Calculated properties

At the r2SCAN+D3(BJ) level, Al4Se3S (space group P3m1) shows an E<sub>f</sub> of -0.9 eV atom⁻¹.
At the r2SCAN+rVV10 level, Ga<sub>6</sub>N<sub>5</sub>As (space group No. 155) shows an E<sub>f</sub> of -0.1 eV atom⁻¹.
According to PBE+D3(BJ), AlN (space group Fm-3m) (remark: doubtful: it includes the strain energy of another functional's geometry) has an E<sub>f</sub> of -1.4 eV atom⁻¹. Experimentally, AlN (hexagonal, P63mc) has a formation enthalpy of -318 kJ/mol (298.15 K).
At the PET-MAD-S 1.6 (machine-learned potential) level, AlB<sub>3</sub>N<sub>4</sub> (space group No. 25) (remark: doubtful: it includes the strain energy of another functional's geometry) shows an E<sub>f</sub> of -1.2 eV atom⁻¹.
At the DFT-PBEsol level, HfAu<sub>4</sub>S<sub>4</sub> (space group No. 121) (remark: doubtful: it includes the strain energy of another functional's geometry) shows an E<sub>f</sub> of -0.3 eV atom⁻¹.
According to SevenNet-0 (machine-learned potential), Zn<sub>2</sub>CaO<sub>3</sub> (space group No. 156) has an E<sub>f</sub> of -1.9 eV atom⁻¹.
At the DFT-PBEsol level, Zn<sub>5</sub>CdO<sub>6</sub> (space group No. 156) shows an E<sub>f</sub> of -1.4 eV atom⁻¹.
According to MACE-MPA-0 (machine-learned potential), TiSiGeNbO<sub>8</sub> (space group No. 119) has an E<sub>f</sub> of -2.5 eV atom⁻¹.
At the PET-OMat-S (machine-learned potential) level, RhSBr (space group Pmmn) (remark: doubtful: it includes the strain energy of another functional's geometry) shows an E<sub>f</sub> of -0.5 eV atom⁻¹.
According to rev-vdW-DF2, Mo4SSeTe6 (space group P3m1) has an E<sub>f</sub> of -0.3 eV atom⁻¹.
At the DFT-PBEsol level, rutile-type PdF<sub>2</sub> shows an E<sub>f</sub> of -1.0 eV atom⁻¹. As measured, it has a formation enthalpy of -495 kJ/mol (at 298 K, by solution calorimetry).
According to DFT (LDA), VNbZr<sub>2</sub>Si<sub>4</sub> (space group No. 47) (remark: doubtful: it includes the strain energy of another functional's geometry) has an E<sub>f</sub> of -0.4 eV atom⁻¹.
At the SCAN level, a two-dimensional crystal of Sn<sub>3</sub>PbO<sub>4</sub> (remark: doubtful: it includes the strain energy of another functional's geometry) shows an E<sub>f</sub> of -1.3 eV atom⁻¹.
According to DFT-PBEsol, SnHfS<sub>4</sub> (space group No. 7) (remark: doubtful: it includes the strain energy of another functional's geometry) has an E<sub>f</sub> of -0.9 eV atom⁻¹.
According to rev-vdW-DF2, GeAs<sub>2</sub>CS<sub>5</sub> (space group No. 156) has an E<sub>f</sub> of 0.3 eV atom⁻¹.
At the PET-MAD-S 1.6 (machine-learned potential) level, In<sub>3</sub>Ag<sub>3</sub>Cd<sub>2</sub> (space group No. 187) shows an E<sub>f</sub> of 0.0 eV atom⁻¹.